Simulation summary

| Formula | Symmetry | Case | Method | Remark | Result | measured |
|---|---|---|---|---|---|---|
| K3CrO4 | I-42m | - | LDA+U | - | max. atomic spin moment ms 1.030 μB | - |
| Mn3Si4 | I4/mmm | spins ferromagnetic | WC | doubtful | max. atomic spin moment ms 0.000 μB | - |
| MnTiO3-II | - | - | DFT-LDA | not the ground state | max. atomic spin moment ms 4.225 μB | ordered moment = 3.9 μB (for Mn, 2 K, neutron diffraction) |
| MnHgF2 | C2/m | +3% biaxial strain in the (001) plane, other dimensions held | GGA-PBEsol | - | max. atomic spin moment ms 4.444 μB; mean in-plane normal stress in the tension-positive convention 2.846 GPa | - |
| MoRaF6 | R-3m | (11-20) biaxial strain, ε = +2% | GGA-PBEsol | - | max. atomic spin moment ms 1.674 μB; strain energy 1.856 meV atom⁻¹; mean in-plane normal stress in the tension-positive convention 1.117 GPa | - |
| Zr2Pr2O5S2 | I4/mmm | (001) biaxial strain, ε = +1.5% | GGA-PBEsol | - | max. atomic spin moment ms 1.906 μB; strain energy 4.508 meV atom⁻¹; mean in-plane normal stress in the tension-positive convention 2.967 GPa | - |
| VCrRbCl6 | P-31c | - | WC | - | max. atomic spin moment ms 3.015 μB | - |
| OsS2Br12 | C2/m | pressurized to 1.5 GPa | r²SCAN | - | max. atomic spin moment ms 1.270 μB | - |